LiSc₂TaO₆ (space group R3), +2.25% equibiaxial strain in (0001)
functional: optPBE-vdW
V/N: 12.2 Å³ per atom

KAuSe (space group Cmcm)
functional: MACE-MPA-0 (machine-learned potential)
V/N: 32.4 Å³ per atom
experimental value: volume 29.27 Å³/atom (diffraction)

Mo₃Rh₂Co (space group P-6m2), under 8 GPa
functional: DFT-PBEsol
V/N: 13.4 Å³ per atom

Rh5Zn (space group P4/mmm), +1.6% biaxial strain in the (001) plane
functional: mBEEF
V/N: 13.7 Å³ per atom